1. NaLiO8Cl2 [Amm2]: RPBE+D3 average volume per atom 13.4 A^3/atom
2. tetragonal AgGaS₂: PET-OMat-S (machine-learned potential) average volume per atom 22.1 A^3/atom; vs lab value: volume = 21.15 Å³/atom (diffraction)
3. TiTa2NbO8 [C2/m]: AM05 average volume per atom 11.4 A^3/atom
4. Ag₁₀NiPdSn₄ [Fmm2, orthorhombic]: PET-OMat-S (machine-learned potential) average volume per atom 18.6 A^3/atom
5. Li7AgAuN3 [R3m]: PBE average volume per atom 11.8 A^3/atom
6. YThN₂ [P4/mmm, tetragonal]: PBEsol average volume per atom 15.7 A^3/atom
7. monoclinic CsHSO₄: PBE average volume per atom 17.9 A^3/atom; vs lab value: volume = 16.34 Å³/atom (diffraction)
8. Ga₃NO₃ [P6₃/m, hexagonal]: PBEsol average volume per atom 13.1 A^3/atom
9. In₂S₃ [R3̄m, rhombohedral]: PBE+D3(BJ) average volume per atom 22.1 A^3/atom; vs lab value: In2S3 (R-3c): volume = 21.83 Å³/atom (diffraction)
10. SrAl₂Si₂ [P3̄m1, trigonal]: PBEsol average volume per atom 22.2 A^3/atom
11. Mg2Zn3CdO6 [Cm]: SevenNet-l3i5 (machine-learned potential) average volume per atom 13.1 A^3/atom
12. In₂TeSe [P3m1, trigonal]: rev-vdW-DF2 average volume per atom 32.9 A^3/atom
13. rock-salt PbTe [Fm-3m]: PBE average volume per atom 35.4 A^3/atom; vs lab value: volume = 33.36 Å³/atom (120 K, diffraction)
14. SrCuP [P6₃/mmc, hexagonal]: PET-OMAD-S (machine-learned potential) average volume per atom 20.1 A^3/atom
15. Li4AlGa3O8 [P1]: PBEsol average volume per atom 10.6 A^3/atom
16. cubic PbF₂: SevenNet-0 (machine-learned potential) average volume per atom 18.0 A^3/atom; vs lab value: volume = 17.46 Å³/atom (diffraction)
17. TaNbP2 [Cm]: SevenNet-l3i5 (machine-learned potential) average volume per atom 16.0 A^3/atom
18. Sr2TiSnO6 [I4/m]: PBE average volume per atom 12.9 A^3/atom
19. Ga2PSb [P3m1]: r2SCAN average volume per atom 24.4 A^3/atom
20. In3PAsSb [P3m1]: PET-OMAD-S (machine-learned potential) average volume per atom 29.2 A^3/atom
21. Bi2SeTe2 [R3m]: optB88-vdW average volume per atom 34.0 A^3/atom
22. Li3NbS4 [P-43m]: TPSS average volume per atom 28.8 A^3/atom
23. MoSeTe [R3m]: PBE+D3(BJ) average volume per atom 21.8 A^3/atom
24. Na₂AgIn₃S₆ [C2/m, monoclinic]: r2SCAN+D4 average volume per atom 20.3 A^3/atom